Cr3Ni in Cmmm was studied in MS-PBEl (remark: doubtful: it includes the strain energy of another functional's geometry), where its ΔEf equals 0.17 eV atom⁻¹.
Within vdW-DF3-opt1, ZrTe2 in P6_3/mmc, no. 194 (remark: doubtful: it includes the strain energy of another functional's geometry) is found to have a ΔEf of -0.80 eV atom⁻¹. When ZrTe2 (P-3m1) is measured, the formation enthalpy is -1.016 eV/atom (powder, 298.15 K, fluorine combustion calorimetry).
PbHf2ZrO7 in P2_1/m, no. 11 was studied in MS0 (remark: doubtful: it includes the strain energy of another functional's geometry), where its ΔEf equals -3.23 eV atom⁻¹.
Ca2AgSbS4 in Imma, no. 74 (Imma order with 62% unlike pairs) was studied in DFT (r2SCAN), where its ΔEf equals -1.26 eV atom⁻¹.